{"compound": "LiAlO2", "space_group": "I4_1/amd, tetragonal", "method": "r2SCAN meta-GGA", "E_form [eV atom⁻¹]": -2.9, "observed": "LiAlO2 (P41212): formation enthalpy = -1190 kJ/mol, or -3.08 eV/atom (298 K, Kubaschewski's thermochemical tables)"}
{"compound": "CuRhNb2O8", "space_group": "Imm2, orthorhombic", "method": "r2SCAN+rVV10", "E_form [eV atom⁻¹]": -2.0}
{"compound": "CsAc2CuS4", "space_group": "Cmcm", "method": "r2SCAN+rVV10", "E_form [eV atom⁻¹]": -1.9}
{"compound": "Li3BeMnN4", "space_group": "I-4, tetragonal", "method": "GGA-PBE", "E_form [eV atom⁻¹]": -0.4}
{"compound": "D03 YMg3", "method": "GGA-PBE", "E_form [eV atom⁻¹]": -0.1}
{"compound": "AuPO3", "space_group": "Ima2, orthorhombic", "method": "HSE06 hybrid DFT", "E_form [eV atom⁻¹]": -1.5}
{"compound": "LiMn4AsSe3", "space_group": "Cm, monoclinic", "method": "r2SCAN meta-GGA", "E_form [eV atom⁻¹]": -0.8}
{"compound": "Tl2TeBr6", "space_group": "P4/mnc", "method": "GGA-PBE", "E_form [eV atom⁻¹]": -0.6}
{"compound": "Sr2TaMoO6", "space_group": "I4/m, tetragonal", "method": "HSE06 hybrid DFT", "E_form [eV atom⁻¹]": -2.8}
{"compound": "Na3LaAl2P4", "space_group": "Cm, monoclinic", "method": "r2SCAN meta-GGA", "E_form [eV atom⁻¹]": -0.8}
{"compound": "ScCu2C2", "space_group": "P-3m1, trigonal", "method": "r2SCAN meta-GGA", "E_form [eV atom⁻¹]": 0.3}
{"compound": "FeThI4Cl2", "space_group": "C2/c", "method": "r2SCAN+U", "E_form [eV atom⁻¹]": -1.3}
{"compound": "CaSb2", "space_group": "P21/m", "method": "r2SCAN meta-GGA", "E_form [eV atom⁻¹]": -0.7}
{"compound": "CuSe", "space_group": "C2/c, monoclinic", "method": "HSE06 hybrid DFT", "E_form [eV atom⁻¹]": -0.1, "observed": "CuSe (P63/mmc): formation enthalpy = -33.5 kJ/mol (powder, 298.15 K, EMF)"}
{"compound": "Ta5ReRu4", "space_group": "R-3m, rhombohedral", "method": "GGA-PBE", "E_form [eV atom⁻¹]": -0.3}
{"compound": "half-Heusler ZrPdPb", "method": "GGA-PBE", "E_form [eV atom⁻¹]": -0.5}